Simulation summary

| formula | symmetry | system | functional | remark | V/N [A^3/atom] | measured |
|---|---|---|---|---|---|---|
| Pb2HfTiO6 | P4mm | -0.8% biaxial strain in the (001) plane | MACE-MPA-0 (machine-learned potential) | - | 13.9 | - |
| Sr3CoV2O9 | P-3m1 | - | PBE+U | - | 12.0 | - |
| Br1 Cu3 I2 | Cc | - | GFN1-xTB (tight binding) | - | 28.0 | - |
| Cd3 Se2 Te2 Zn1 | P3m1 | - | SevenNet-l3i5+D3(BJ) (machine-learned potential) | - | 30.1 | - |
| ZrTi7Si8 | Pmmm | - | GGA-PBEsol | - | 14.5 | - |
| Nb1 Pt1 Se2 Te2 | P2/m | - | rev-vdW-DF2 | - | 25.2 | - |
| GaAl5N6 | R32 | - | GGA-PBE | - | 10.2 | - |
| Cd2 S1 Se1 | P3m1 | - | PET-OMat-S (machine-learned potential) | - | 28.0 | - |
| In1 S1 | P63/mmc | - | PBE+D3(BJ) | - | 26.4 | In1 S1 (Pnnm): volume = 23.29 Å³/atom (diffraction) |
| Cd2 Se1 Te2 Zn1 | P3m1 | (10-10) plane strained biaxially by -0.8% | Stillinger-Weber (force field) | - | 29.5 | - |
| antifluorite Li2S | Fm-3m | (001) plane strained biaxially by -2% | GGA-PBEsol | - | 14.6 | unstrained Li2S (Fm-3m): volume = 15.62 Å³/atom (diffraction) |
| Heusler TiRu2Al | Fm-3m | - | GGA-PBE | - | 14.2 | - |
| NaNiO2 | P21/c | +1% biaxial strain in the (001) plane | PET-OMat-S (machine-learned potential) | - | 10.4 | unstrained NaNiO2 (C2/m): volume = 9.98 Å³/atom (diffraction) |
| Co1 Ge4 Ni1 Pt2 | Pm | +1.6% axial strain in the [100] direction | GGA-PBEsol | - | 14.6 | - |
| cubic perovskite BaTiO3 | - | - | GGA-PBE | - | 13.1 | volume = 12.89 Å³/atom (diffraction) |
| BaPbSn2S4 | C2/m | +1% biaxial strain in the (010) plane | GGA-PBEsol | - | 26.9 | - |
| Mo1 N2 W1 | Pmm2 | -0.5% axial strain in the [001] direction | MACE-MPA-0 (machine-learned potential) | - | 9.8 | - |
| MoSTe | R3m | - | optB88-vdW | - | 22.2 | - |
| Zn2InAl3O8 | R-3m | - | PET-MAD-S 1.6 (machine-learned potential) | - | 10.2 | - |
| Ni3 Pb2 S2 | R-3m | (0001) plane strained biaxially by -1% | GGA-PBEsol | - | 17.0 | unstrained Ni3 Pb2 S2 (R-3m): volume = 17.51 Å³/atom (diffraction) |
| Al2 Ga1 Si1 Sr1 | P-3m1 | +1% axial strain in the [1-100] direction | GGA-PBE | - | 23.6 | - |
| Br2 V1 | P-3m1 | - | LDA+U | not the ground state | 24.4 | - |
| Cu6 Ga1 Pb1 | Pmm2 | - | GGA-PBEsol | - | 13.6 | - |
| Ag1 In1 | Pm-3m | - | GGA-PBEsol | - | 19.9 | - |
| In9 Mn2 Pr2 Ru1 | Cmcm | - | GGA-PBE | - | 22.8 | - |
| Cl1 Cu1 F1 | F-43m | - | PET-OMat-S (machine-learned potential) | - | 14.6 | - |
| Hg2 S1 Se1 Te2 Zn2 | Pmm2 | - | PBE+D3(BJ) | - | 28.0 | - |
| Ba1 O6 Sn1 Zr2 | Pmm2 | (010) plane strained biaxially by -1.2% | MACE-MPA-0 (machine-learned potential) | - | 15.1 | - |
| As3 La1 W1 | R-3c | - | PET-OMat-S (machine-learned potential) | - | 23.0 | - |
| sulvanite-type Cu3TaTe4 | - | - | GGA-PBE | - | 27.1 | - |
| Ge1 O12 Si4 Sn1 | C2 | under 8 GPa pressure | GGA-PBE | - | 11.8 | - |
| Ge3 Ni4 Si1 | Pm | - | r²SCAN | - | 12.9 | - |